Simulation summary

1. TeS₂ (R3̄m), under biaxial strain of -2% in the (0001) plane: vdW-DF3-opt2 (remark: without LO-TO splitting) ω_max(Γ) 311 cm^-1
2. TiPdIn (P6₃/mmc), using the TiPdAl cell parameters: LAK density of states within about 0.2 eV of the Fermi energy 0.629 states/eV per atom
3. Cd₃SnTe₄ (I4̄2m), using the Zn₃SnTe₄ cell parameters: DFT-r2SCAN lowest Γ-point phonon frequency excluding acoustic modes (imaginary reported as negative) -42.92 cm^-1
4. Sn2Pt2S2Te5Se (Cm): DFT-PBEsol bulk modulus K 45 GPa
5. RbVOCl₄ (C2): DFT-HSE06 (remark: doubtful) electron band mass 3.54 m_0
6. Hf₂SiAs₃ (P4̄m2): BEEF-vdW density of states within about 0.2 eV of the Fermi energy 0.315 states/eV per atom
7. CaAl₂S₄ (P4̄2m): PBEsol+D3(BJ) calculated energy gap 2.48 eV [expt.: CaAl2S4 (Fddd): band gap = 4.83 eV (single crystal, 13 K, optical absorption)]
8. omega-Ti: MS-PBEl density of states within about 0.4 eV of the Fermi energy 1.062 states/eV per atom
9. HfHgSe₂ (R3̄m): vdW-DF3-opt1 mean atomic volume 28.8 Å³/atom
10. Rb3NbSeTe3 (R3m): DFT-r2SCAN (remark: without LO-TO splitting) ω_max(Γ) 316 cm^-1
11. Sc₂MnFeAu₈ (I4/mmm): PET-OMat-S (machine-learned potential) (remark: without LO-TO splitting) ω_max(Γ) 242 cm^-1
12. In2Al3As4Sb (R3m): PET-OMAD-S (machine-learned potential) elastic stiffness coefficient c44 24.37 GPa, ν_H 0.291, Vickers hardness predicted by an empirical model 4.210 GPa, polycrystalline longitudinal sound velocity 4.511 km s⁻¹, v_t (polycrystal) 2.450 km s⁻¹, θ_D^el 274.1 K
13. BCl₃ (P6₃/m): r2SCAN+D3(BJ) lowest Γ-point phonon frequency excluding acoustic modes (imaginary reported as negative) 42.11 cm^-1
14. laitakarite (Bi₄Se₂S): optB86b-vdW density of states within about 0.2 eV of the Fermi energy 0.123 states/eV per atom
15. LiAsF₆ (C2/m): PET-MAD-S 1.6 (machine-learned potential) (remark: without LO-TO splitting) ω_max(Γ) 678 cm^-1 [expt.: LiAsF6 (R-3): highest zone-centre phonon = 712 cm⁻¹ (powder, infrared absorption)]
16. AlB₂N₂P (I4̄m2), +1.5% [110] uniaxial strain: DFT-r2SCAN strain averaged over the two transverse directions -0.358 %